Computed values

At the LDA level, Co2FeGe in Fm-3m shows an E_f of -0.13 eV per atom. In experiments on it, the formation enthalpy is -46.39 kJ/mol (powder, 298 K, high-temperature direct synthesis calorimetry).

According to r2SCAN, ZrCoSn in P-62m has an E_f of -0.44 eV per atom.

At the r2SCAN level, PbBiF5 in Pm shows an E_f of -2.56 eV per atom.

At the r²SCAN+rVV10 level, NaScSe2 in R-3m shows an E_f of -1.85 eV per atom.

At the r2SCAN level, YNiRuGe2 in I-4m2 shows an E_f of -0.69 eV per atom.

At the r²SCAN+rVV10 level, copper(I) tetrathiophosphate in P63mc shows an E_f of -0.35 eV per atom.

According to r2SCAN, EuNiIn2 in Cmcm has an E_f of -0.46 eV per atom.

At the r2SCAN level, BaAl4 in I4/mmm shows an E_f of -0.28 eV per atom. In the lab, it shows a formation enthalpy of -28 kcal/mol (298 K).

According to r2SCAN, U2SiAs in Cmcm has an E_f of -0.72 eV per atom.

At the r2SCAN level, BaLa3Pr2Ni6 in P21/m shows an E_f of -0.18 eV per atom.

According to r²SCAN+rVV10, Na3ScBr6 in P-31c has an E_f of -1.85 eV per atom.

At the r²SCAN+rVV10 level, Li4OsO6 in C2/m shows an E_f of -1.72 eV per atom.

According to r2SCAN, NbRuB in Pmma has an E_f of -0.63 eV per atom.

At the r2SCAN level, spinel calcium indium sulfide shows an E_f of -1.19 eV per atom.

At the r2SCAN level, Er4Cu(C2O4)2(HPO3)4(OH)·7H2O in P1 shows an E_f of -1.78 eV per atom.

At the r²SCAN+rVV10 level, CsInS3 in P21/c shows an E_f of -0.90 eV per atom.

According to r2SCAN, Zn2TiO4 in Imma has an E_f of -2.34 eV per atom. Measurements on Zn2TiO4 (alloy, Fd-3m) find a formation enthalpy of -1652 kJ/mol (298.15 K, critical compilation of thermochemical measurements).

According to r2SCAN, ThCuSi in P63/mmc has an E_f of -0.68 eV per atom.

According to r²SCAN+rVV10, LiYSi in P-62m has an E_f of -0.67 eV per atom.

At the PBE level, LuPt in Pm-3m shows an E_f of -1.23 eV per atom. Experimentally, LuPt (Pnma) has a formation enthalpy of -236.8 kJ/mol (298 K, high temperature calorimetry).

According to r²SCAN+rVV10, manganous fluoride in P-3m1 has an E_f of -2.80 eV per atom. Measurements on MnF2 (P42/mnm) find a formation enthalpy of -189 kcal/mol, or -2.73 eV/atom (single crystal, 298 K).

According to r2SCAN, KPb4LaF12 in C2/m has an E_f of -3.04 eV per atom.

At the r2SCAN level, CuIrO2 in R-3m shows an E_f of -0.56 eV per atom.

At the r2SCAN level, Gd2Pt6Cu2B in Amm2 shows an E_f of -0.80 eV per atom.